Simulation summary

- 4H-SiC in P63mc, -1% biaxial strain in the (0001) plane: DFT-PBEsol (remark: without LO-TO splitting) top zone-centre optical mode 916 1/cm; vs experiment: unstrained SiC (3C (zinc blende), F-43m): highest zone-centre phonon = 797.5 cm⁻¹ (292 K, FTIR reflectance)
- Ta₃VC₄ in No. 221: DFT-PBEsol cell volume per atom 11 A^3/atom